Calculated properties

In experiments on TaAl3 (I4/mmm), the density is 7.02 g/cm³ (given as specific gravity) and a = 5.433 Å (D0_22, enlarged cell, a is sqrt2 times conventional).
Q: What does GGA-PBEsol give for D022 TaAl3?
A: The theoretical density is 6.978 g/cc, the mean nearest-neighbour (NN) spacing is 2.708 Å, the lattice parameter a is 3.829 Å, the c-axis lattice parameter is 8.500 Å and the ⟨d_NN⟩ (Al site, 12-fold coordination) is 2.810 Å.

Task: estimate the WC result for AlGa2 (Fm-3m) (remark: doubtful).
Answer: average DOS within approximately ±0.2 eV of the Fermi level 0.424 states/eV per atom and average Fermi velocity 12.29 10⁵ m/s

Task: estimate the AM05 result for CdZn2S3 (P3m1).
Answer: mean atomic volume 21.6 Å³/atom

In the lab, AlN (P63mc) shows a volume of 10.43 Å³/atom (diffraction).
Q: What does BLYP give for wurtzite AlN (P6_3mc)?
A: The mean atomic volume is 11.0 Å³/atom.

Task: estimate the r²SCAN result for ordered Cd0.5Zn0.5S (P3m1).
Answer: calculated energy band gap 1.87 eV

Q: What does PET-MAD-S 1.6 (machine-learned potential) give for YGaN2 (P-4m2) (-0.75% biaxial strain in the (110) plane)?
A: The E_strained − E_unstrained is 0.657 meV/atom and the ⟨σ_∥⟩ (tension positive) is -1.019 GPa.

Q: What does vdW-DF-cx give for TaWMoRu (F-43m)?
A: The E_form is -0.09 eV atom⁻¹.

Experiment gives unstrained SiO2 (amorphous, silica glass) a bulk modulus of 37 GPa.
Task: estimate the GGA-PBEsol result for beta-cristobalite SiO2 (I-42d) (-3% biaxial strain in the (110) plane).
Answer: compression modulus 27 GPa

Task: estimate the rSCAN result for Cu3Rh (Pm-3m) (remark: doubtful: it includes the strain energy of another functional's geometry).
Answer: E_form 0.04 eV atom⁻¹

Q: What does PBEsol+D3(BJ) give for CaMg2As2 (P-3m1)?
A: The conduction-band effective mass is 0.36 m_e.

Q: What does PET-OMat-S (machine-learned potential) give for Ti2TaWN2 (P4mm)?
A: The lowest zone-center optical phonon frequency (negative if imaginary) is 74.00 cm⁻¹.

In the lab, MgO (periclase, Fm-3m) at ambient pressure shows a bulk modulus of 160 GPa (isothermal).
Q: What does GGA-PBEsol give for MgO (Fm-3m) (at 1.5 GPa)?
A: The compression modulus is 164 GPa.

Q: What does GGA-PBE give for NiGa2 (P-3m1)?
A: The average DOS within approximately ±0.2 eV of the Fermi level is 0.469 states/eV per atom.

Task: estimate the GGA-PBEsol result for ordered GaP0.5As0.5 (P3m1).
Answer: Debye temperature from elastic wave velocities 374.6 K

In the lab, unstrained Pt (Fm-3m) shows a band gap of 0 eV (a metal, no gap).
Task: estimate the GGA-PBEsol result for fcc Pt (+3.6% shear strain between [110] and [001]).
Answer: calculated energy band gap 0.00 eV

Task: estimate the MACE-MPA-0 (machine-learned potential) result for MoRu2Al (Fm-3m) (remark: without LO-TO splitting).
Answer: highest phonon wavenumber at q = 0 (without LO–TO splitting) 295 cm⁻¹

Task: estimate the r²SCAN result for VNbC (P3m1) (on the lattice of TaNbC).
Answer: C33 248.7 GPa, C44 51.79 GPa, unscreened plasma energy averaged over polarisation directions 2.327 eV, bulk resistivity × MFP, directional mean 29.43 10⁻¹⁶ Ω m², bulk resistivity × MFP, basal plane 31.10 10⁻¹⁶ Ω m² and Poisson's ratio (Hill) 0.247

Q: What does GGA-PBEsol give for ordered Al0.5Ga0.5F3 (R-3)?
A: The Voigt–Reuss–Hill shear modulus is 52.97 GPa, the Young's modulus (Voigt–Reuss–Hill average) is 109.7 GPa, the highest Γ-point phonon frequency of the simulation cell is 665.8 cm⁻¹, the ΔE_mix vs. R-3c AlF3 and R-3c GaF3 is 5.671 meV/atom, the polycrystalline longitudinal elastic wave velocity v_l is 5.339 km/s and the polycrystalline shear wave velocity is 3.705 km/s.

Task: estimate the GGA-PBEsol result for ordered RbI0.75Br0.25 (Pm-3m).
Answer: polycrystalline longitudinal elastic wave velocity v_l 2.311 km/s, polycrystalline shear wave velocity 1.253 km/s and Debye temperature from elastic wave velocities 115.6 K

Q: What does PBE+D3(BJ) give for ZrNCl (R-3m) (at 4.5 GPa)?
A: The volume strain ε_V is -6.805 %.

Q: What does r²SCAN give for ZrMo2 Laves phase?
A: The lowest zone-center optical phonon frequency (negative if imaginary) is 171.6 cm⁻¹, the λ_ep is 0.293 and the conduction-electron mean free path at 300 K is 9.797 nm.

Q: What does HSE06 give for ordered Sn0.25Si0.75 (P-4m2)?
A: The calculated energy band gap is 0.79 eV.

Task: estimate the GGA-PBEsol result for alpha2-Ti3Ga.
Answer: calculated energy band gap 0.00 eV

In experiments on unstrained La (fcc, Fm-3m), the band gap is 0 eV (a metal, no gap).
Q: What does r²SCAN give for face-centered cubic La (-1% biaxial strain in the (001) plane)?
A: The calculated energy band gap is 0.00 eV.